Simulation summary

| Compound | Space group | Functional | Volume [Å³ per atom] | observed |
|---|---|---|---|---|
| HfSnO4 | C2/c | r²SCAN | 11.3 | - |
| GeOF2 | Pna21 | r²SCAN | 15.1 | - |
| As2Se3 | C2/m | r²SCAN+rVV10 | 24.2 | volume = 23.13 Å³/atom (diffraction) |
| 1T-RhTe2 | P-3m1 | vdW-DF-cx | 23.6 | RhTe2 (Pa-3): volume = 22.27 Å³/atom (diffraction) |